InAl2GaSe6 (#8) / SevenNet-0 (machine-learned potential) (remark: doubtful: it relaxed to a cell whose proportions differ from the given one's by over 8%) / mean atomic volume: 28 Å^3/atom
half-Heusler YNiBi / PET-OMat-S (machine-learned potential) / mean atomic volume: 23 Å^3/atom
WSnO4 (P4/mmm) / PET-OMAD-S (machine-learned potential) / mean atomic volume: 10 Å^3/atom; vs expt.: WSnO4 (Pnna): volume 13.65 Å³/atom (diffraction)
calcite-type ScBO3 (#167) / r²SCAN+rVV10 / mean atomic volume: 10 Å^3/atom; vs expt.: volume 9.93 Å³/atom (diffraction)